GaCd2AgTe4 (Pm); LDA+U; mean atomic volume: 31.3 Å^3/atom
Pb6S5Te (C2/m); PET-OMAD-S (machine-learned potential); mean atomic volume: 27.0 Å^3/atom
HgInAuAg5Mg4 (P2/m); DFT-r2SCAN; mean atomic volume: 18.4 Å^3/atom
InLu2F7 (Cmmm); DFT-r2SCAN; mean atomic volume: 16.4 Å^3/atom
K2CuVSe4 (Fddd); PET-OMat-S (machine-learned potential); mean atomic volume: 28.5 Å^3/atom; vs expt.: volume = 27.39 Å³/atom (293 K, diffraction)
V4MoSn (Amm2); MACE-MPA-0 (machine-learned potential); mean atomic volume: 15.0 Å^3/atom
TaTi2Sb (P4/mmm); DFT-PBEsol; mean atomic volume: 17.5 Å^3/atom
HgNaF3 (R3c); PET-MAD-S 1.6 (machine-learned potential); mean atomic volume: 14.6 Å^3/atom
Sn11Ba4Ge (Imm2); MACE-MPA-0 (machine-learned potential); mean atomic volume: 31.9 Å^3/atom
HgCdZnO3 (C2/m); DFT-HSE06; mean atomic volume: 13.4 Å^3/atom
LiKTe (P4/nmm); PET-OMat-S (machine-learned potential); mean atomic volume: 30.4 Å^3/atom; vs expt.: volume = 30.12 Å³/atom (diffraction)
In2CaTeS3 (C2); PET-MAD-S 1.6+D3(BJ) (machine-learned potential); mean atomic volume: 26.9 Å^3/atom